First-principles data

## tetragonal hafnium oxide(100) slab, 7.1 Å thick film
PBEsol results
ionization energy: 5.82 eV

## TaAsP(100) slab [C2/m, monoclinic], 4.0 Å thick film
r2SCAN results
WF: 5.23 eV

## beta-indium monoselenide, neutral Se self-interstitial, biaxially strained by -4.5% in the (0001) plane, supercell of 32 atoms, indium-rich
SevenNet-l3i5+D3(BJ) (machine-learned potential) results
energy of formation: 1.03 eV

## InGaS2 [P-3m1]
PBE+D3(BJ) results
unit-cell parameter a: 3.728 Å
length of lattice vector c: 15.85 Å

## corundum-type In2O3 [R-3c], (0001) surface, 14.8 Å film
PBE results
electron affinity χ: 5.15 eV
measured: In2O3 (Ia-3): electron affinity = 4.5 eV

## orthorhombic magnesium germanium nitride
LAK results
theoretical direct band gap: 3.504 eV
measured: MgGeN2 (Pna21): band gap = 4.28 eV (film, optical transmittance)

## CoFe(11-20) slab [R-3m, rhombohedral], 6.3 Å thick film
PBE results
γ_surf: 2.34 J/m^2

## TiSn2S6 [C2/m]
PET-OMAD-S+D3(BJ) (machine-learned potential) results
incompressibility: 47 GPa

## NaCl-type tin selenide
PBEsol results
V/N: 26.2 A^3/atom
measured: volume = 27.27 Å³/atom (diffraction)

## PbSnO2 [P2_1/m, monoclinic], ultrathin sheet, layer number N = 1
HSE06@PBE results
theoretical E_gap: 3.40 eV

## WC [F-43m]
PBE results
V/N: 13.1 A^3/atom
measured: WC (P-6m2): volume = 10.38 Å³/atom (300 K, diffraction)

## NiAgCu2 [P-3m1], (10-10) surface, 9.2 Å film
PBE results
γ_surf: 0.99 J/m^2

## In2Al3GaAs6 [C2, monoclinic]
HSE03 results
theoretical E_gap: 1.47 eV

## IrCo2Al(010) slab [Immm, orthorhombic], 8.2 Å thick film
PBEsol results
WF: 4.88 eV

## ordered Hg0.8Zn0.2Se(11-20) slab [R3m, rhombohedral], 6.4 Å thick film
PBE results
electron affinity χ: 4.45 eV

## Al3FeCo2Ni2 [I4mm, tetragonal]
revPBE results
magnetic moment per atom: 0.65 μB per atom

## ordered AlAs0.75Sb0.25(010) slab [Cm, monoclinic], 10.3 Å thick film
r2SCAN results
average distance from each atom to its closest neighbor: 2.464 Å
film thickness measured between the outermost atomic centers: 9.106 Å
minimum interatomic distance: 2.406 Å

## ZrTi2N3 [Immm], (010) surface, 8.8 Å film
LDA results
remark: doubtful: it includes the strain energy of another functional's geometry
γ_surf: 1.77 J/m^2

## ordered Si1.5Ge0.5C(100) slab [I-4m2, tetragonal], 8.2 Å thick film
PBEsol results
average distance from each atom to its closest neighbor: 1.951 Å
film thickness measured between the outermost atomic centers: 8.081 Å
minimum interatomic distance: 1.808 Å

## platinum diselenide, ultrathin sheet
HSE06@PBE results
theoretical E_gap: 1.92 eV

## MnFe2Co [P4mm], (110) surface, 3.9 Å film
PBEsol results
magnetic moment per atom: 2.64 μB per atom

## ordered In0.5Ga0.5Se [C2/m, monoclinic]
PET-OMat-S+D3(BJ) (machine-learned potential) results
incompressibility: 25 GPa

## CuAlCr4S8 [I-4m2, tetragonal], neutral Cr vacancy, 28 atoms per supercell
PBE results
average outward relaxation of the first-neighbor shell around the defect: 0.074 Å
maximum host-atom displacement Δr_max: 0.184 Å

## bcc tantalum(001) slab, 8.3 Å thick film
PBE results
density of states N(E) averaged over approximately EF ± 0.2 eV: 0.841 states/eV per atom